Calculated properties

ScInSe3 (P21/m) by HSE06 -> theoretical minimum direct band gap 2.059 eV
trigonal ordered Ga0.25Al0.75N (#156), pressurized to 5 GPa by vdW-DF3-opt2 -> theoretical minimum direct band gap 3.404 eV; vs measured: Ga0.25Al0.75N (alloy, P63mc): band gap = 5.2 eV (film, doped, 295 K, photoluminescence)
In2S3 (R-3c) by r²SCANh -> theoretical minimum direct band gap 1.858 eV; vs measured: In2S3 (β, I41/amd): smallest direct gap = 2.0 eV (300 K, optical)
Sr3Ca3GeO8 (C2/m), -1.5% biaxial strain in the (001) plane by r²SCAN+D3(BJ) -> theoretical minimum direct band gap 2.639 eV
Ca2IrH5 (I4mm), on the lattice of Sr2IrH5 by N12-SX -> theoretical minimum direct band gap 1.645 eV
trigonal InSiS3 (#162), +1% biaxial strain parallel to (0001), zero out-of-plane strain by r²SCAN+D4 -> theoretical minimum direct band gap 2.303 eV
orthorhombic SeOF2 (#29), pressurized to 4 GPa by evGW@r²SCAN -> theoretical minimum direct band gap 6.916 eV
Cs2SnF6 (P-3m1) by HSE06 -> theoretical minimum direct band gap 8.002 eV
orthorhombic YAuSSe (#35) by r²SCAN+SOC -> theoretical minimum direct band gap 0.760 eV
cubic HgInBr (#216) by HSE06 -> theoretical minimum direct band gap 2.610 eV
tetragonal BiVO4 (#88), with the lattice vectors of InVO4 by r2SCAN -> theoretical minimum direct band gap 1.862 eV
rhombohedral Sr2BiI (#166), with the lattice vectors of Ca2BiI by SCAN0 -> theoretical minimum direct band gap 2.348 eV
ScAlN2 (P-4m2), at 2 GPa by r²SCANh -> theoretical minimum direct band gap 4.116 eV
Al6As5Sb (P-4m2) by r2SCAN -> theoretical minimum direct band gap 1.437 eV
Mg3HgTe4 (Pm) by GW (G0W0 from PBEsol) -> theoretical minimum direct band gap 1.899 eV
monoclinic BaGeAs2O8 (#12) by HSE06 -> theoretical minimum direct band gap 5.168 eV